First-principles data

* Cu6Sn5 (C2/c), +1% biaxial strain in the (001) plane: DFT (LDA) density of states within about 0.4 eV of the Fermi level 0.334 states/eV per atom
* Ta2O5 (Cmmm), +2.4% uniaxial strain along [010]: PW91 volume 14.2 Å³ per atom [measured: unstrained Ta2O5 (Pmmm): volume 12.73 Å³/atom (diffraction)]
* cubic Zn2ScAu (Fm-3m, #225): DFT (LDA) density of states within about 0.2 eV of the Fermi level 0.298 states/eV per atom, mean Fermi velocity 6.533 10⁵ m/s
* monoclinic Zn3CrNaSi (C2/m, #12): DFT-PBE net magnetic moment 0.00 μB per atom